First-principles data

With DFT (r2SCAN), we obtain for PrTa2N4 (Cmcm) a formation energy from the elements of -1.44 eV per atom.
With DFT (r2SCAN), we obtain for Zr₂NiGa₃ (Cm, no. 8) a formation energy from the elements of -0.65 eV per atom.
Calculations on CuMgV₂O₇ (Cc, no. 9) with DFT (r2SCAN) yield a formation energy from the elements of -2.33 eV per atom.
With r2SCANh, we obtain for LiAg₇Cd₄Si₄S₁₆ (P1, no. 1) a formation energy from the elements of -0.68 eV per atom.
With DFT (r2SCAN), we obtain for NiBe (nickel beryllide) (Pm3̄m, no. 221) a formation energy from the elements of -0.46 eV per atom.
Calculations on Pt7In (Fm-3m) with DFT (r2SCAN) yield a formation energy from the elements of -0.21 eV per atom.
Calculations on TaMn₂ (P6₃/mmc, no. 194) with DFT (PBEsol) yield a formation energy from the elements of -0.22 eV per atom. Experiment gives TaMn2 (P63/mmc) a formation enthalpy of -43.51 kJ/mol (C14 Laves, MgZn2-type, high-temperature direct synthesis calorimetry).
Calculations on CaNi₃ (R3̄m, no. 166) with DFT (r2SCAN) yield a formation energy from the elements of -0.12 eV per atom.
With DFT (r2SCAN), we obtain for Ag₄SbSe₅ (I4/m, no. 87) a formation energy from the elements of -0.14 eV per atom.
Calculations on Cu2GeSe3 (Cc) with DFT (r2SCAN) yield a formation energy from the elements of -0.29 eV per atom. As measured, it has a formation enthalpy of -170 kJ/mol (at 298 K, by electromotive force measurements).
With DFT (r2SCAN), we obtain for TmZrNi8As4 (Cmmm) a formation energy from the elements of -0.62 eV per atom.
With HSE06+D3, we obtain for Dy₂Te₄SO₁₄ (P1̄, no. 2) a formation energy from the elements of -1.86 eV per atom.
With DFT (r2SCAN), we obtain for MgBeSi₂As₄ (I4̄, no. 82) a formation energy from the elements of -0.31 eV per atom.
With DFT (r2SCAN), we obtain for OsB (osmium monoboride) (P6̄m2, no. 187) a formation energy from the elements of -0.26 eV per atom.
With DFT (r2SCAN), we obtain for double perovskite strontium copper tellurate a formation energy from the elements of -2.02 eV per atom.
Calculations on TiFeGe (P6̄2m, no. 189) with DFT (r2SCAN) yield a formation energy from the elements of -0.50 eV per atom.
Calculations on Sc2SnSe4 (Fd-3m) with r2SCAN+rVV10 yield a formation energy from the elements of -1.45 eV per atom.
With r2SCAN+rVV10, we obtain for BiInS (Pnma, no. 62) a formation energy from the elements of -0.48 eV per atom.
With DFT (r2SCAN), we obtain for TiOF (titanium(III) oxyfluoride) (P4₂/m, no. 84) a formation energy from the elements of -3.37 eV per atom.
With r2SCAN+rVV10, we obtain for GaGeSe₃ (P3̄1m, no. 162) a formation energy from the elements of -0.42 eV per atom.
Calculations on Ag₂GaAlSe₄ (I4̄, no. 82) with HSEsol yield a formation energy from the elements of -0.66 eV per atom.
Calculations on MgZn₄O₅ (P3m1, no. 156) with r2SCAN+rVV10 yield a formation energy from the elements of -1.91 eV per atom.
Calculations on Hf27Zr26MoN54 (P-1) with DFT (PBEsol) yield a formation energy from the elements of -1.88 eV per atom.
With DFT (r2SCAN), we obtain for Ag₂₄Mg₇VF₄₈ (P1̄, no. 2) a formation energy from the elements of -2.01 eV per atom.